{"formula": "SnHgSe2", "case": "freestanding sheet, two layers, parallel, Se over Sn", "xc": "r2SCAN+D3(BJ)", "remark": "doubtful", "E_vac − E_CBM [eV]": 4.23}
{"formula": "post-perovskite NaZnF3", "sg": "#63", "xc": "MACE-MPA-0 (machine-learned potential)", "compression modulus [GPa]": 57, "experiment": "bulk modulus = 69.88 GPa (synchrotron X-ray diffraction in a diamond anvil cell)"}